Calculated properties

Task: estimate the HSE06 result for the indium tantalum oxide InTaO4 (Cmmm, no. 65) ((001) plane strained biaxially by +4.5%, remaining dimensions unchanged).
Answer: calculated energy band gap 3.8 eV

Task: estimate the r2SCAN result for Ba3Bi2 (P-3m1).
Answer: calculated lowest direct bandgap 0.799 eV

Q: What does PBEsol give for ZrNbCN (P4/mmm, no. 123)?
A: The Debye temperature from elastic wave velocities is 723.7 K.

Q: What does HSE06+D3 give for AlAsSiSe (P3m1, no. 156)?
A: The unit-cell parameter a is 3.706 Å, the c is 8.170 Å, the crystal density is 3.571 g/cm^3 and the average nearest-neighbor distance is 2.406 Å.

Q: What does HSE06 give for the magnesium telluride MgTe (Cmc21, no. 36)?
A: The calculated energy band gap is 3.3 eV.
Measurements on MgTe (zincblende, F-43m) find a band gap of 3.4 eV (direct, low temperature).

Task: estimate the PBEsol result for brookite TiO2 (Pbca) (-0.8% uniaxial strain along [001]).
Answer: calculated lowest direct bandgap 2.337 eV
When unstrained TiO2 (brookite, Pbca) is measured, the band gap is 3.2 eV.

Task: estimate the DD-RSH-CAM result for GaAl2P2Sb (I-4m2, no. 119) (ε_[001] = -2.4%, uniaxial).
Answer: calculated lowest direct bandgap 1.671 eV

Q: What does evGW@r2SCAN give for R-Nb2O5 (C2/m, no. 12) (ε_[010] = +2%, uniaxial)?
A: The calculated energy band gap is 4.3 eV.
In experiments on unstrained Nb2O5 (phase not stated), the band gap is 3.49 eV (approximate).

Task: estimate the OFR2 result for MgSO4 (I-4, no. 82) (ε_[001] = +0.5%, uniaxial).
Answer: average volume per atom 16 Å³/atom
Experimentally, unstrained MgSO4 (Pnma) has a volume of 11.30 Å³/atom (4 K, diffraction).

Q: What does PBEsol give for AgAsO2 (P21/m, no. 11) (remark: doubtful)?
A: The hole eff. mass (directional harmonic avg.) is 1.792 mₑ.

Q: What does PBEsol give for intermetallic PtPd2Cu (P4/mmm, no. 123)?
A: The Debye temperature from elastic wave velocities is 302.9 K.

Q: What does PBEsol give for stannite Cu2ZnSnS4?
A: The lattice thermal conductivity at 300 K, averaged over x, y and z is 13.24 W/m-K, the κL (⊥ c, 300 K) is 13.73 W/m-K, the lattice thermal conductivity parallel to c (300 K) is 12.27 W/m-K and the average κL at 300 K (isotopically pure) is 13.53 W/m-K.
When it is measured, the thermal conductivity is 3 W/(m K) (300 K, measured total conductivity of a poor electrical conductor).

Q: What does PBEsol give for ZrRhAuZn (I-4m2)?
A: The average volume per atom is 16 Å³/atom.

Q: What does PET-OMat-S (machine-learned potential) give for intermetallic TiZrCrMo3 (R3m, no. 160)?
A: The isotropic shear modulus μ (Hill approximation) is 52.06 GPa, the Hill-averaged Young's modulus is 142.8 GPa, the C11 is 272.2 GPa, the C12 is 164.7 GPa, the C13 is 137.9 GPa and the C33 is 249.2 GPa.

Q: What does r2SCAN give for intermetallic Mn2OsAl3 (P4/mmm, no. 123)?
A: The total magnetic moment per atom is 1.1 μ_B/atom.

Q: What does PBEsol give for the hafnium tantalum niobium carbide HfTa3Nb2C3 (P3m1, no. 156)?
A: The formation energy per atom is -0.6 eV per atom.